First-principles data

compound & symmetry & case & measured & functional & remark & resistivity ρ at 300 K [μΩ-cm] \\
\hline
Ag & Fm-3m & +0.75% biaxial strain in the (001) plane & unstrained Ag (Fm-3m): resistivity 1.62 μΩ cm (bulk) & r²SCAN & doubtful: the k-mesh, or the interpolation on it, may be too coarse & 1.8 \\
Hf & Fm-3m & - & Hf (P63/mmc): resistivity 33.7 μΩ cm (298 K) & PBEsol & - & 28.0 \\
D022 TiAl3 & I4/mmm & - & TiAl3 (I4/mmm): resistivity 20 μΩ cm (film, approximate value) & r²SCAN & - & 9.5 \\
fcc calcium & #225 & +1.5% shear strain between [001] and [110] & unstrained Ca (fcc, Fm-3m): resistivity 3.6 μΩ cm (295 K) & r²SCAN & - & 5.9 \\
alpha-Ti & P63/mmc & - & resistivity 39 μΩ cm (polycrystal, 273 K, handbook value) & PBEsol & - & 49.6 \\
tetragonal ordered Ta$_{0.25}$Nb$_{0.75}$ & #123 & on the lattice of TaMo3 & - & PBEsol & - & 12.6 \\
tetragonal diplatinum silicide & - & +0.5% biaxial strain in the (001) plane & Pt2Si (I4/mmm): resistivity 35.2 μΩ cm (film, 295 K, four-point probe) & PBEsol & - & 4.4 \\
B2 RhY & Pm-3m & - & - & PBEsol & doubtful & 7.3 \\
tetragonal Al$_2$CuNi & #123 & - & - & PBEsol & - & 6.0 \\
hexagonal CuPt & #187 & - & - & PBEsol & - & 4.2 \\
cubic copper & #225 & +0.75% biaxial strain in the (001) plane & unstrained Cu (Fm-3m): resistivity 1.678 μΩ cm (polycrystal, 293 K, handbook value) & r²SCAN & - & 1.7 \\
C54-titanium disilicide & - & -0.75% uniaxial strain along [010] & unstrained TiSi2 (Fddd): resistivity 15 μΩ cm (bulk) & PBEsol & - & 10.6 \\
rhombohedral MoVTaC$_2$ & #160 & - & - & PBEsol & - & 31.4 \\
trigonal Al$_2$Ru$_3$Ti & #164 & - & - & PBEsol & - & 15.1 \\
antiperovskite InLa$_3$N & - & - & - & r²SCAN & - & 40.9 \\
hexagonal W$_2$NbCN$_2$ & #187 & - & - & r²SCAN & - & 17.4 \\